* BaCoO2 (P3_121), (01-12) slab: r2SCAN+U (remark: with the NH3 split) adsorption energy of NH3 on a metal or metalloid ion -1.11 eV
* Ni31Ir (I4/mmm): r2SCAN bulk modulus 223 GPa
* GaAlAsP (R3m): an optimally tuned hybrid with spin-orbit coupling computed band gap 2.01 eV
* HgCdSeS (Cc): r2SCAN+rVV10 density 6.53 g/cm³, energy above competing phases 41 meV/atom, cohesive energy 2.44 eV/atom
* Ti3AuN (Pm-3m): revTPSS (remark: the magnetic order is undecided) net moment 0.12 μB per atom
* TlMg24Al15N32 (P1), no spin: r2SCANh energy of formation -1.06 eV per atom
* TiFe14Ge (Cmmm): r2SCAN volume 12.0 Å³ per atom
* BaLaSi2 (Cmcm): r2SCAN density 4.65 g/cm³, energy above competing phases -19 meV/atom, cohesive energy 4.51 eV/atom, states at Fermi level 0.20 per eV per atom
* YPt2Ge (Pnma), (101) slab: r2SCAN+rVV10 surface energy 1.57 J/m²
* Ba2Ga6O11 (Pnnm), (031) slab: r2SCAN (remark: may be polar) surface energy 1.33 J/m²
* Hf3Zn11 (Cmmm): r2SCAN volume 15.7 Å³ per atom
* X2-Sc2SiO5: r2SCAN density 3.51 g/cm³, energy above competing phases 15 meV/atom, cohesive energy 6.92 eV/atom [expt.: density 3.49 g/cm³]
* LaSbO4 (P2_1/c), (210) slab: r2SCAN surface energy 1.18 J/m²
* RbK2ScV2O8 (P-3m1): r2SCAN+rVV10 energy of formation -2.84 eV per atom
* Y2CoIn6 (Cmmm), (010) slab: RPBE adsorption energy of H by RPBE -0.44 eV
* fluorite-type AuIn2: r2SCAN net moment 0.00 μB per atom
* CuBe2AlTe4 (I-42m): r2SCAN+rVV10 net moment 0.00 μB per atom
* 1T-NiTe2: r2SCAN+D4 volume 22.7 Å³ per atom [expt.: volume 22.94 Å³/atom (diffraction)]
* B-type Sc2O3, nickel-on-scandium substitution (Ni_Sc): the study of a defect (r2SCAN, against HSE06's band edges) defect's formation energy in mid-gap, under the growth that favours it 0.00 eV
* Ba2SrTi2O7 (I4mm): HSE06 computed least direct gap 3.49 eV
* Hf24SnGe7O64 (P-42m): HSE06 computed band gap 6.15 eV
* KBiF6 (P4_2/mcm): r2SCAN+rVV10 energy of formation -2.41 eV per atom
* kesterite-type Cu2MgSnS4: HSE06 computed band gap 1.51 eV [expt.: Cu2MgSnS4 (I-4): band gap 1.55 eV (film, optical absorption)]
* MnTi7O8(SO4)8 (P1): r2SCAN density 2.96 g/cm³, energy above competing phases 6 meV/atom, cohesive energy 5.23 eV/atom